crystal; space group; case; functional; remark; result; experiment
strontium gallium arsenide (Sr₃Ga₂As₄); C2/c, no. 15; Na atom occupying a Sr lattice site (Na_{Sr}) (6-fold site), 1 in 12; r²SCAN; -; energy of substitution 2.07 eV; -
titanium rhodium nitride (Ti₂RhN); R3̄m, no. 166; (112̄0) surface plane, 7.3 Å film; r²SCAN; -; density of states within about 0.2 eV of the Fermi energy 0.813 states/eV per atom; -
rubidium lanthanum sulfide (RbLaS₂); R3̄m, no. 166; (112̄0) surface plane, 6.4 Å film; LDA; doubtful: it includes the strain energy of another functional's geometry; γ_surf 0.78 J/m²; -
Ge₃Si₅Sn₄; Pm, no. 6; -; r2SCANh; -; "calculated largest gap near EF 0.255 eV; calculated HOMO-LUMO gap 0.255 eV"; -
Mg₂Ir₂Ga intermetallic; P4/mbm, no. 127; neutral vacant Ga site (Va_{Ga}), 40-atom cell, from the pure elements; HSE06; doubtful: it includes the strain energy of another functional's geometry; energy of formation 4.33 eV; -
strontium calcium iridium oxide (SrCa₅Ir₂O₁₂); P1, no. 1; -; MACE-MPA-0 (machine-learned potential); -; ΔEf -2.27 eV/atom; -
Ba3RuN3; P63/m; -; HISS; -; density of states within about 0.4 eV of the Fermi energy 0.622 states/eV per atom; -
titanium tin platinum sulfide (TiSnPtS₆); R3, no. 146; 2D sheet, 1 layer; r2SCAN+rVV10; -; hole eff. mass (directional harmonic avg.) 0.509 m₀; -
L12 Pd₃V; -; Rh atom occupying a vanadium lattice site (Rh_{V}), 1 in 8; SOGGA; doubtful; net spin magnetic moment per cell 7.556 μB; -
tin nickel selenide (SnNi₂Se₃); P3̄m1, no. 164; (0001) surface plane, 10.1 Å film; r2SCAN-L; -; density of states within about 0.2 eV of the Fermi energy 0.665 states/eV per atom; -
In₄P₃Sb; R3m, no. 160; (112̄0) surface plane, 4.3 Å film; r²SCAN; -; "mean nearest-neighbour (NN) spacing 2.530 Å; z_max − z_min of the slab's atomic positions 3.298 Å; shortest interatomic distance 2.485 Å"; -
2H-silicon carbide; P6₃mc, no. 186; -; MGGAC; -; "onset energy of strong light absorption (abs. coeff. 10/μm) 5.764 eV; power reflection coefficient at 589 nm 18.43 %; refractive index at a wavelength of 589 nm 2.505; optical constant k at λ = 589 nm 0.000; refractive index at a wavelength of 193 nm 3.689; optical constant k at λ = 193 nm 0.608"; refractive index = 2.6686 (2H, at 500 nm)
ZrSiO4; I41/amd; Se substituting for Si, 1 in 6; LDA; doubtful: it includes the strain energy of another functional's geometry; energy of substitution 9.01 eV; -
RuAl₂ intermetallic; Fddd, no. 70; (0 1 0) surface plane, 10.0 Å film; r2SCAN+rVV10; -; work function Φ 4.91 eV; -
ZrPt2Se4Te2; Cm; sheet, 1 layer; rVV10; -; density of states within about 0.2 eV of the Fermi energy 0.272 states/eV per atom; -
MnP-type RhSb; -; (0 0 1) surface plane, 6.3 Å film; HSE06; -; density of states within about 0.2 eV of the Fermi energy 0.270 states/eV per atom; -
Al₂Ga₃P₄Sb; Cm, no. 8; Sn atom occupying an Al lattice site (Sn_{Al}) (next to 4 P), 1 in 6; HSE06; doubtful: it includes the strain energy of another functional's geometry; energy of substitution 2.52 eV; -
Ba3Sc2ZrO9; P-3m1; -; MACE-MPA-0 (machine-learned potential); -; "Hill shear modulus 54.24 GPa; modulus of elasticity (Hill average) 141.7 GPa; elastic tensor component C11 191.1 GPa; elastic tensor component C12 82.77 GPa; elastic tensor component C13 92.87 GPa; elastic tensor component C33 179.4 GPa"; -
indium gallium aluminum phosphide (InGa₂Al₂P₅); Cm, no. 8; -; r²SCAN; -; hole eff. mass (directional harmonic avg.) 0.320 m₀; -
vanadium tungsten oxide (V₆WO₁₂); R3̄, no. 148; -; PET-OMat-S (machine-learned potential); without LO-TO splitting; top zone-centre optical mode 785 cm^-1; -
Ti5Se8; C2/m; neutral Se vacancy (site 1 of 3), 26-atom cell; r²SCAN; -; density of states within about 0.4 eV of the Fermi energy 0.755 states/eV per atom; -
AsP₃Si₂Zn₂; C2, no. 5; Sb atom occupying an As lattice site (Sb_{As}), 1 in 4; WC; -; "calculated largest gap near EF 1.019 eV; calculated HOMO-LUMO gap 1.019 eV"; -
yttrium gallium copper oxide (Y₃GaCu₄O₈); C2/m, no. 12; -; SOGGA11; doubtful: it includes the strain energy of another functional's geometry; E_mix (ref. YCuO₂ and GaCuO₂, both P63/mmc) 66.68 meV/atom; -
barium scandium copper telluride (BaScCuTe₃); Cmcm, no. 63; neutral H at an interstitial site (Hᵢ), 36-atom cell, from the pure elements; BEEF-vdW; doubtful: it includes the strain energy of another functional's geometry; energy of formation 1.59 eV; -
Cd₅HgS₃Se₃; P3m1, no. 156; neutral antisite Cd on the Hg sublattice (Cd_{Hg}), 48-atom cell; HSE06; -; "calculated largest gap near EF 1.195 eV; calculated HOMO-LUMO gap 1.195 eV"; -
O₇Sb₄; P1̄, no. 2; -; PBEsol; -; electron band mass 0.88 m₀; -
α-NbO2; I41/a; neutral O vacancy (site 2 of 4), 48-atom cell, O-rich; LDA; doubtful: it includes the strain energy of another functional's geometry; energy of formation 6.46 eV; -
gold indium antimonide (Au₅In₈Sb₂); Cm, no. 8; neutral vacant In site (Va_{In}) (site 4 of 8), 45-atom cell; rev-vdW-DF2; doubtful; density of states within about 0.4 eV of the Fermi energy 0.343 states/eV per atom; -
strontium tin selenide (SrSn₂Se₃); -; slab model of the (010) surface, about 11 Å thick (on the ordered crystal's own axes); r²SCAN; doubtful: this method may have relaxed the cell to another structure than the given one; electron affinity χ 3.57 eV; -
Ga₄SSe₃; Pmc2₁, no. 26; -; PET-OMat-S+D3(BJ) (machine-learned potential); without LO-TO splitting; top zone-centre optical mode 317 cm^-1; Ga4SSe3 (alloy, P-6m2): highest zone-centre phonon = 324.9 cm⁻¹ (300 K, Raman scattering)
Bi₂PbSe₃Te; P2/m, no. 10; -; LDA; doubtful: it includes the strain energy of another functional's geometry; E_mix (ref. PbBi₂Te₄ and PbBi₂Se₄, both R3̄m) -9.655 meV/atom; -
ScRhPtIn intermetallic; -; slab model of the (100) surface, about 11 Å thick, with Ga for the outermost In; HSE06; -; density of states within about 0.2 eV of the Fermi energy 0.305 states/eV per atom; -